Calculated properties

HfTi2PdNi3P4 (Pm) was studied in DFT (PBEsol) (remark: without LO-TO splitting), where its top zone-centre optical mode equals 430 cm⁻¹. Within hybrid DFT (HSE06), rock salt mercury oxide (Fm3̄m) (pressurized to 4 GPa) is found to have a calculated E_g of 0.0 eV. Measurements on HgO (Pnma) at ambient pressure find a band gap of 2.19 eV (powder, photoconductivity). Within DFT (r2SCAN), Al₄Ni₂NbTi (Pmm2) is found to have a cell volume per atom of 14 A^3/atom. Within rVV10, monoclinic indium(II) selenide (C2/m) is found to have an incompressibility of 29 GPa. When it is measured, the bulk modulus is 44 GPa (equation-of-state fit). Within DFT (r2SCAN), Lu₂Si₂Se₇ (C2/m) is found to have an incompressibility of 53 GPa. PdIr₃Sc₂Si₄ (P4̄m2) (at the lattice parameters of La₂Ir₃PdSi₄) was studied in DFT (r2SCAN), where its D(E) averaged from about 0.2 eV below to about 0.2 eV above E_F equals 0.508 states/eV per atom, its Hill-averaged shear modulus G_H equals 27.20 GPa, its aggregate Young's modulus Y (VRH) equals 74.74 GPa, its second-order elastic constant C11 equals 148.1 GPa, its second-order elastic constant C12 equals 47.01 GPa and its second-order elastic constant C13 equals 87.08 GPa. Within r²SCAN+rVV10, Ni₂TiSi₆ (P3̄m1) (-1% biaxial strain parallel to (0001)) is found to have a D(E) averaged from about 0.2 eV below to about 0.2 eV above E_F of 0.350 states/eV per atom. Fe₂LaC₂ (I4/mmm) was studied in DFT (r2SCAN), where its min. optical phonon freq. at Γ (imag. as negative) equals 96.99 cm⁻¹.